DFT results

At the r²SCAN level, Nb2Ni3Si (R-3m, No. 166) shows an average energy of a set of vacancies of 2.41 eV.

According to r2SCAN+rVV10, Mg4Sc3Sb2N9 (C2/m, No. 12) has a magnetic moment of 0.00 Bohr magnetons per atom.

At the r²SCAN level, LiTeOF5 (C2/m) shows a cell volume per atom of 16.6 Å^3/atom.

According to PBE0, ScGa3O6 (Pna21) has an electronic contribution to the dielectric constant of 3.69, a lowest zone-center optical phonon frequency of 47 1/cm and a max. Gamma-point phonon frequency (incl. LO/TO splitting) of 778 1/cm.

At the r2SCAN+rVV10 level, Na3SbO(110) (Cmc21, No. 36) shows an ionisation energy of 2.80 eV.

According to r²SCAN, tetragonal triuranium silicide has a heat of formation of -0.25 eV/atom. In experiments on it, the formation enthalpy is -100 kJ/mol (fluorine bomb calorimetry).

According to r2SCAN+rVV10, the (310) surface of CaCdIn4Se4S4 (F-43m) has a γ_surf of 0.52 J m⁻².

According to a learned potential (on structures that it relaxed and DFT didn't), orthorhombic lanthanum yttriate (ion: O, by: vacancy, directions: 3) has a MLIP migration energy for three-dimensional vacancy-mediated O diffusion of 0.54 eV.